Computed values

Calculations on MoGeSi (I4mm) (+1% biaxial strain in the (001) plane) with DFT-PBEsol (remark: doubtful) yield a DOS within ~0.2 eV of EF of 0.117 states/eV per atom.
With SCAN, we obtain for δ′-NbN (P63/mmc) a DOS within ~0.2 eV of EF of 0.293 states/eV per atom, a mean Fermi velocity ⟨vF⟩ of 4.412 10⁵ m/s and an E − E(WC-type) of 211.7 meV atom⁻¹.
Calculations on HfVWC2 (R3m) with DFT-PBEsol yield a DOS within ~0.2 eV of EF of 0.320 states/eV per atom, a ħω_p (directional average) of 4.171 eV, an unscreened plasma energy in the basal plane of 4.157 eV, a free-carrier plasma energy in the c direction of 4.199 eV, an orientation-averaged ρλ product of 15.51 10⁻¹⁶ Ω m² and a ρ0λ within the basal plane of 15.52 10⁻¹⁶ Ω m².
With AM05, we obtain for CrWN2 (Cm) a DOS within ~0.2 eV of EF of 0.555 states/eV per atom and a mean Fermi velocity ⟨vF⟩ of 3.753 10⁵ m/s.
With DFT-PBEsol, we obtain for CoFe (P-6m2) ([0001], [11-20] shear strain component = +6.75%) (remark: not the ground state) a DOS within ~0.2 eV of EF of 1.540 states/eV per atom, a spin polarization near EF of -66.34 % and a maximum local spin moment of 2.461 Bohr magnetons. When unstrained CoFe (Pm-3m) is measured, the ordered moment is 2.9 μB (for Fe, ordered alloy, neutron diffraction and magnetometer).
With DFT-PBEsol, we obtain for cadmium monoantimonide (P4/mmm) a DOS within ~0.2 eV of EF of 0.466 states/eV per atom.
Calculations on a sheet of TaWS4 (+3.6% biaxial strain in its plane) with optB88-vdW yield a DOS within ~0.2 eV of EF of 0.360 states/eV per atom, an E_strain of 40.38 meV atom⁻¹ and a mean in-plane 2D stress (positive = tensile) of 5.434 N/m.
With WC, we obtain for In2NSb (P3m1) a DOS within ~0.2 eV of EF of 0.409 states/eV per atom and a mean Fermi velocity ⟨vF⟩ of 4.457 10⁵ m/s.
Calculations on GaN (P-6m2) with DFT (LDA) yield a DOS within ~0.2 eV of EF of 0.282 states/eV per atom and a mean Fermi velocity ⟨vF⟩ of 4.977 10⁵ m/s.
Calculations on AlB2-type yttrium diboride (-3% [11-20] uniaxial strain) with DFT-PBEsol yield a DOS within ~0.2 eV of EF of 0.354 states/eV per atom, a mean Fermi velocity ⟨vF⟩ of 5.855 10⁵ m/s, an E_strain of 12.95 meV atom⁻¹ and a σ_uniaxial (tensile > 0) of -11.63 GPa.
With DFT (LDA), we obtain for NiInCu (I4mm) (at a pressure of 3 GPa) a DOS within ~0.2 eV of EF of 0.476 states/eV per atom and a mean Fermi velocity ⟨vF⟩ of 7.013 10⁵ m/s.
Calculations on TiCrCo2Sb2 (R3m) (+1.5% [11-20] uniaxial strain) with DFT-PBEsol yield a DOS within ~0.2 eV of EF of 0.562 states/eV per atom, a spin polarization near EF of 99.92 %, a maximum local spin moment of 2.448 Bohr magnetons, an E_strain of 1.921 meV atom⁻¹ and a σ_uniaxial (tensile > 0) of 2.591 GPa.
With optB88-vdW, we obtain for copper indium ditelluride (C2/m) a DOS within ~0.2 eV of EF of 0.670 states/eV per atom and a mean Fermi velocity ⟨vF⟩ of 5.654 10⁵ m/s.
With AM05, we obtain for TiTa2 (Fd-3m) (cell parameters taken from HfTa2) a DOS within ~0.2 eV of EF of 2.125 states/eV per atom, a spin polarization near EF of -25.08 % and a maximum local spin moment of 0.503 Bohr magnetons.
With AM05, we obtain for Hf3ScN4 (Pm-3m) a DOS within ~0.2 eV of EF of 0.257 states/eV per atom.
Calculations on CuPt (P4/mmm) with rSCAN yield a DOS within ~0.2 eV of EF of 0.772 states/eV per atom and a mean Fermi velocity ⟨vF⟩ of 4.598 10⁵ m/s.
Calculations on MnFe (P4/mmm) ((100) biaxial strain, ε∥ = -4.5%, ε⊥ = 0) with DFT (LDA) (remark: doubtful) yield a DOS within ~0.2 eV of EF of 1.286 states/eV per atom, a mean Fermi velocity ⟨vF⟩ of 3.677 10⁵ m/s, an E_strain of 119.6 meV atom⁻¹ and an avg. in-plane stress (+ = tension) of -47.61 GPa.
With DFT-PBE, we obtain for hexagonal molybdenum monophosphide a DOS within ~0.2 eV of EF of 0.385 states/eV per atom and a mean Fermi velocity ⟨vF⟩ of 6.273 10⁵ m/s.
With DFT (r2SCAN), we obtain for HfRu2N3 (P-3m1) a DOS within ~0.2 eV of EF of 0.556 states/eV per atom.
Calculations on Fe2CoNiB4 (Pm) (under biaxial strain of +2% in the (001) plane) with PW91 yield a DOS within ~0.2 eV of EF of 0.556 states/eV per atom.
Calculations on Ag3CdNiSe4 (P-43m) (+1% uniaxial strain along [001]) with SCAN yield a DOS within ~0.2 eV of EF of 0.549 states/eV per atom, a spin polarization near EF of 26.80 % and a maximum local spin moment of 0.983 Bohr magnetons.
Calculations on RuPbS4 (Cmmm) (cell parameters taken from RuPtS4) with SCAN yield a DOS within ~0.2 eV of EF of 0.733 states/eV per atom.
With DFT-PBE, we obtain for TiNbO4 (Cmmm) a DOS within ~0.2 eV of EF of 0.614 states/eV per atom.
Calculations on nickel (Fd-3m) with DFT (r2SCAN) yield a DOS within ~0.2 eV of EF of 1.174 states/eV per atom, a spin polarization near EF of -73.59 % and a maximum local spin moment of 0.886 Bohr magnetons. Experimentally, Ni (Fm-3m) has an ordered moment of 0.6 μB (for Ni, reduced to saturation at 0 K).
Calculations on ordered Sn0.5Ge0.5OS (Cmmm) (at a pressure of 4 GPa) with revPBE+D3(BJ) (remark: doubtful) yield a DOS within ~0.2 eV of EF of 0.127 states/eV per atom.
Calculations on AuZn2 (I4/mmm) (+2.25% uniaxial deformation along [110], cell otherwise fixed) with LAK yield a DOS within ~0.2 eV of EF of 0.247 states/eV per atom and a mean Fermi velocity ⟨vF⟩ of 12.67 10⁵ m/s.
With DFT (r2SCAN), we obtain for Pb2HgSn2Te5 (P4mm) (at 1 GPa) a DOS within ~0.2 eV of EF of 0.265 states/eV per atom.
Calculations on IrNiSi2 (Pmn2_1) with r2SCAN+rVV10 yield a DOS within ~0.2 eV of EF of 0.151 states/eV per atom.
With r2SCAN+SOC, we obtain for LaTiAl4 (P6/mmm) (+1.5% uniaxial strain along [11-20]) a DOS within ~0.2 eV of EF of 0.584 states/eV per atom, an E_strain of 2.078 meV atom⁻¹ and a σ_uniaxial (tensile > 0) of 2.174 GPa.
Calculations on ordered PtPdGe0.5Si1.5 (Pm) (under biaxial strain of -1.6% in the (001) plane) with vdW-DF-cx yield a DOS within ~0.2 eV of EF of 0.292 states/eV per atom.
Calculations on cobalt monosilicide (P6_3/mmc) (starting from the NiAs-type structure) with DFT-PBEsol yield a DOS within ~0.2 eV of EF of 0.498 states/eV per atom, a mean Fermi velocity ⟨vF⟩ of 5.286 10⁵ m/s, a VRH shear modulus G of 48.24 GPa, a Young's modulus (Voigt–Reuss–Hill average) of 133.9 GPa and a relative energy vs. the P213 polymorph of 275.2 meV atom⁻¹.
Calculations on BaPt3O6 (Cmmm) with rev-vdW-DF2 yield a DOS within ~0.2 eV of EF of 0.304 states/eV per atom.